Al1 Ga1 In1 P3 in P3m1, +0.8% uniaxial strain along [0001]
functional: DFT (LDA)
volume: 21.6 Å³ per atom

B2 ScCu in Pm-3m
functional: DFT-PBE
volume: 17.4 Å³ per atom
experiment: volume = 17.26 Å³/atom (diffraction)

rock-salt GaTe
functional: PET-OMat-S (machine-learned potential)
volume: 26.0 Å³ per atom
experiment: GaTe (C2/m): volume = 29.94 Å³/atom (diffraction)

I1 Na1 in Fm-3m
functional: PET-OMAD-S (machine-learned potential)
volume: 32.9 Å³ per atom
experiment: volume = 33.90 Å³/atom (diffraction)

rock-salt CaTe in Fm-3m
functional: DFT-r2SCAN
volume: 32.6 Å³ per atom
experiment: volume = 31.93 Å³/atom (diffraction)

rock-salt ScSb, at 6 GPa
functional: DFT-PBEsol
volume: 22.7 Å³ per atom
experiment: ScSb (Fm-3m) at ambient pressure: volume = 25.05 Å³/atom (diffraction)

B2 ScRu in Pm-3m
functional: DFT-r2SCAN
volume: 16.4 Å³ per atom
experiment: volume = 16.43 Å³/atom (diffraction)

wurtzite BP
functional: DFT-PBEsol
volume: 11.5 Å³ per atom
experiment: BP (F-43m): volume = 11.68 Å³/atom (diffraction)

AlB2P2As in I-4m2, +1.5% uniaxial strain along [001]
functional: DFT-PBEsol
volume: 15.1 Å³ per atom

Ba1 Si4 in I4/mmm
functional: MACE-MPA-0 (machine-learned potential)
volume: 21.5 Å³ per atom

ordered PtTe0.5S0.5 in Fmmm
functional: PET-OMAD-S (machine-learned potential)
volume: 22.1 Å³ per atom

YNiSb in F-43m, at 1 GPa
functional: DFT-PBEsol
volume: 20.4 Å³ per atom
experiment: YNiSb (F-43m) at ambient pressure: volume = 20.96 Å³/atom (diffraction)